DFT results

Task: estimate the GGA-PBEsol result for Al$_5$InRb$_4$ in Imm2, orthorhombic (+2% isotropic strain within the (001) plane).
Answer: volume 33.6 Å³ per atom

Task: estimate the GGA-PBEsol result for MgSe$_2$Te$_4$Zn$_5$ in P3m1, trigonal (+2.4% isotropic strain within the (0001) plane).
Answer: volume 27.7 Å³ per atom

Q: What does rVV10 give for C2H12B2N2 in P21/c (at 6 GPa)?
A: The volume is 5.9 Å³ per atom.
In experiments on C2H12B2N2 (P21/c) at ambient pressure, the volume is 7.55 Å³/atom (100 K, diffraction).

Task: estimate the r2SCAN meta-GGA result for ilmenite-type O$_3$SiZn in R$\bar{3}$, rhombohedral.
Answer: volume 9.0 Å³ per atom
In experiments on O3SiZn (C2/c), the volume is 11.05 Å³/atom (diffraction).

Q: What does HSE06+D3 give for S$_4$Se$_4$TiZr$_3$ in P3m1, trigonal?
A: The volume is 23.6 Å³ per atom.

Q: What does GGA-PBEsol give for MgYPd4SnPb in C2/m (at 10 GPa)?
A: The volume is 16.9 Å³ per atom.

Q: What does r2SCAN meta-GGA give for Cr$_4$Ru in I4/m, tetragonal?
A: The volume is 11.8 Å³ per atom.

Q: What does PET-OMat-S (machine-learned potential) give for Ga$_2$In$_2$NSb$_3$ in P3m1, trigonal?
A: The volume is 28.6 Å³ per atom.

Q: What does r2SCAN meta-GGA give for C$_4$SnTa$_2$Ti in R3m, rhombohedral?
A: The volume is 11.5 Å³ per atom.

Task: estimate the MACE-MPA-0 (machine-learned potential) result for CaGe$_2$Pt in R$\bar{3}$m, rhombohedral.
Answer: volume 20.5 Å³ per atom

Task: estimate the MS0 result for KTe in Pbam, orthorhombic.
Answer: volume 36.9 Å³ per atom
Measurements on KTe (P63/mmc) find a volume of 42.70 Å³/atom (diffraction).

Task: estimate the r2SCAN meta-GGA result for AlC$_2$InMo$_4$ in P$\bar{6}$m2, hexagonal.
Answer: volume 13.9 Å³ per atom

Task: estimate the PET-OMat-S (machine-learned potential) result for FeIr$_2$PdTi$_2$Tl$_2$ in P$\bar{4}$m2, tetragonal.
Answer: volume 16.1 Å³ per atom

Task: estimate the PET-OMAD-S (machine-learned potential) result for AsIn$_3$N$_2$ in I$\bar{4}$m2, tetragonal.
Answer: volume 19.1 Å³ per atom

Task: estimate the MACE-MPA-0 (machine-learned potential) result for CoO$_2$Pt in R$\bar{3}$m, rhombohedral.
Answer: volume 10.9 Å³ per atom

Q: What does PET-OMat-S (machine-learned potential) give for LiCrS2 in C2/m (at 3 GPa)?
A: The volume is 15.1 Å³ per atom.
Measurements on LiCrS2 (P-3m1) at ambient pressure find a volume of 15.57 Å³/atom (diffraction).